Compound	Space group	Case	experiment	Functional	Remark	Result
La7Ni3	P63mc	+1% biaxial strain in the (10-10) plane	unstrained La7Ni3 (P63mc): a = 10.143, c = 6.468 Å (polycrystal, 295 K, powder X-ray diffraction)	DFT (PBE)	-	lattice constant c 6.557 Å; ρ 6.567 g/cm^3; avg. NN distance rNN 2.875 Å; distance from lanthanum to the closest atom in its first coordination shell 2.832 Å; longest La–neighbour distance in the first coordination sphere 3.125 Å; strain component in the direction normal to (10-10) -1.002 %
indium(III) antimonide (InSb)	Immm	-	-	DFT (PBEsol)	-	electronic density of states near the Fermi level (within about 0.4 eV) 0.397 states/eV per atom; ΔE relative to the WZ phase 42.97 meV per atom
Sr2CeWS6	P4/mmm	at 2 GPa	-	DFT (PBEsol)	-	mean atomic volume 23.8 A^3/atom
Rb2NaAgTi2O6	C2	-	-	HSE03	-	calculated bandgap energy 3.73 eV
Ga5AlN6	R3	+1.6% uniaxial strain along [0001]	-	DFT (PBE)	-	average lateral strain -0.272 %
ScHO2	Cmc21	at 6 GPa	-	CHGNet 0.3.0+D3(BJ) (machine-learned potential)	-	lowest optical phonon frequency at Γ (imaginary shown as negative) 132.7 cm⁻¹
V4C3Si	P63/mmc	-	-	PET-MAD-S 1.6 (machine-learned potential)	-	lowest optical phonon frequency at Γ (imaginary shown as negative) 69.71 cm⁻¹
LaLu2ScO6	P3m1	-	-	MACE-MPA-0 (machine-learned potential)	-	heat of formation -3.61 eV/atom
BiSb3Te6	-	two-dimensional crystal, +1.5% biaxial strain in its plane	-	HSE06 hybrid DFT	-	calculated direct gap Eg,dir 1.256 eV
WMoS3Se	R3m	-	-	rev-vdW-DF2	-	lattice parameter along the a axis 3.205 Å; lattice constant c 37.47 Å; ρ 6.800 g/cm^3; avg. NN distance rNN 2.437 Å; distance from molybdenum to the closest atom in its first coordination shell 2.417 Å; longest Mo–neighbour distance in the first coordination sphere 2.418 Å
hexagonal boron nitride	-	-	-	GFN1-xTB (tight binding)	doubtful	directional harmonic mean hole mass ⟨1/mh*⟩⁻¹ 1.250 m_e
MgZnCl4	C2/m	+1.6% biaxial strain in the (100) plane	-	MACE-MPA-0+D3(BJ) (machine-learned potential)	-	energy relative to the unstrained structure 3.116 meV per atom; average of the two in-plane principal stresses (tension taken as positive) 1.426 GPa
cubic Ba2BiTaO6	Fm-3m	-0.5% biaxial strain in the (110) plane	-	PET-OMat-S (machine-learned potential)	-	mean atomic volume 16.3 A^3/atom
ZrPbPBr	-	two-dimensional crystal	-	DFT (PBEsol)	-	calculated bandgap energy 0.00 eV
YNiO3	R-3c	-	-	DFT-LDA	-	magnetization M 0.00 μ_B/atom
rock-salt hafnium monocarbide	Fm-3m	-3% biaxial strain in the (001) plane, other dimensions held	-	PET-OMat-S (machine-learned potential)	-	lowest optical phonon frequency at Γ (imaginary shown as negative) 370.6 cm⁻¹